PET-MAD-S 1.6 (machine-learned potential) gives strontium tin sulfide (Sr3SnS4) in Pmm2 (at 6 GPa) an atomic volume of 24.6 Å3/atom.
HSE06 gives Y3BiO in Pm-3m a density of states within about 0.4 eV of the Fermi energy of 0.844 states/eV per atom and an ω_max(Γ) of the simulation cell of 329.5 cm⁻¹.
optB88-vdW gives NbHfSi2C4 in P3m1 an atomic volume of 12.8 Å3/atom.
vdW-DF-cx predicts that Al2N in R-3m has a computed E_gap of 0.00 eV.
r2SCAN predicts that ordered In0.625Al0.375P0.5Sb0.5 in R3m has a mass density of 4.668 g cm⁻³, a nearest-neighbor distance averaged over all atoms of 2.559 Å, an a of 4.298 Å, a c of 84.46 Å and a P-site bond length averaged over the 4 nearest neighbours of 2.562 Å.
r2SCAN predicts that magnesium vanadium oxide (Mg3V2O8) in Cmce (remark: without LO-TO splitting) has a highest Γ-point phonon frequency of 925 cm⁻¹.
r2SCAN predicts that strontium germanide (SrGe2) in R-3m has an atomic volume of 26.6 Å3/atom. In experiments on SrGe2 (P-3m1), the volume is 25.11 Å³/atom (diffraction).
HSE06+D3(BJ) predicts that V3S2Se3Te in Cm has an atomic volume of 18.7 Å3/atom.
SOGGA gives calcium iridium cadmium carbide (Ca2IrCdC) in P4/mmm an E_form of -0.23 eV atom⁻¹.
SevenNet-0 (machine-learned potential) predicts that intermetallic ZnPd2In in P4/mmm has an arithmetic mean of the Voigt and Reuss shear moduli of 19.74 GPa, a modulus of elasticity (Hill average) of 56.22 GPa, a polycrystalline Poisson's ratio ν (Hill average) of 0.424, a longitudinal sound velocity v_l (polycrystalline) of 3.865 km/s, an isotropic aggregate V_S of 1.405 km/s and a Debye temperature derived from elastic moduli of 187.3 K.
r2SCAN predicts that Al2In2N3Sb in Pm has an atomic volume of 16.6 Å3/atom.
PET-OMAD-S (machine-learned potential) predicts that Rh2BaAsP in I4mm has an arithmetic mean of the Voigt and Reuss shear moduli of 42.20 GPa, a modulus of elasticity (Hill average) of 108.2 GPa, an elastic stiffness coefficient c11 of 155.1 GPa, an elastic stiffness coefficient c12 of 72.29 GPa, an elastic stiffness coefficient c13 of 51.64 GPa and an elastic stiffness coefficient c33 of 105.4 GPa.
PBEsol+D3(BJ) predicts that TeSO4 in Ima2 (remark: doubtful: it includes the strain energy of another functional's geometry) has an E_form of -1.18 eV atom⁻¹.
WC predicts that intermetallic Ba4Au in Pm-3m has an atomic volume of 52.8 Å3/atom.
PBEsol gives CuAgBa2Te2F2 in P-4m2 (at 4 GPa) a computed E_g (direct) of 1.169 eV.
PBEsol gives barium zinc oxide (Ba2ZnO3) in Cmc21 a bulk elastic modulus of 65 GPa.
RPA@r2SCAN predicts that ordered YAl0.5Ga0.5O2S in I4mm has an E_form of -2.89 eV atom⁻¹.
BEEF-vdW predicts that Ta3NbAs4 in C2 has an E_form of -0.51 eV atom⁻¹.
r2SCAN predicts that intermetallic Ti4W5 in P-3m1 has a lowest optical phonon frequency at Γ (imaginary shown as negative) of 79.12 cm⁻¹.
HSE06 gives NbMo4 in R-3m a bulk elastic modulus of 267 GPa.
HSE06 gives Sn2SiC3 in Imm2 (remark: doubtful: it includes the strain energy of another functional's geometry) a ΔE_mix vs. F-43m SiC and F-43m SnC of 62.74 meV atom⁻¹.
PET-OMat-S (machine-learned potential) predicts that CdGeN2 in I-4m2 has an E_form of 0.74 eV atom⁻¹.
PBEsol predicts that YTlSSe in P-6m2 (-3.6% uniaxial strain along [0001]) (remark: without LO-TO splitting) has a highest Γ-point phonon frequency of 275 cm⁻¹.
r2SCAN gives FeCuBaYO5 in P4mm ([001] axis strained uniaxially by +2%) (remark: not the ground state) an a of 3.854 Å, a c of 7.906 Å, a mass density of 6.020 g cm⁻³, a nearest-neighbor distance averaged over all atoms of 2.067 Å, a shortest bond length from O to its first coordination sphere of 1.836 Å and a d_max from O to its first coordination shell of 2.001 Å. Experimentally, unstrained FeCuBaYO5 (P4mm) has a = 3.871, c = 7.663 Å (powder XRD).
PET-OMAD-S (machine-learned potential) predicts that intermetallic Pt3Cd2Cu in P-3m1 has a bulk elastic modulus of 173 GPa.
PBEsol+D3(BJ) predicts that ordered Mg0.5Zn0.5O in P3m1 (m/n superlattice, m = 4, n = 4) has an atomic volume of 11.7 Å3/atom.
PBEsol gives cobalt carbide (Co2C) in Pnnm ([100] axis strained uniaxially by -2.4%) a lowest optical phonon frequency at Γ (imaginary shown as negative) of 150.7 cm⁻¹.
AM05 gives intermetallic CaIrSn in P4/nmm (at 4.5 GPa) an atomic volume of 21.4 Å3/atom.
LDA predicts that intermetallic AuAg in R-3m has an E_form of -0.05 eV atom⁻¹. In the lab, Ag0.5Au0.5 (alloy, Fm-3m) shows a formation enthalpy of -0.95 kcal/mol (solid solution).
HSE06 gives tantalum silicide (Ta2Si) in P-3m1 ((10-10) in-plane biaxial strain of -2%) a lowest optical phonon frequency at Γ (imaginary shown as negative) of 121.9 cm⁻¹.
optB88-vdW predicts that MgAg2GeSeTe3 in Cm has an E_form of -0.30 eV atom⁻¹.
SevenNet-0 (machine-learned potential) gives CaPtGe in Imm2 (at 4.5 GPa) (remark: without LO-TO splitting) a highest Γ-point phonon frequency of 212 cm⁻¹.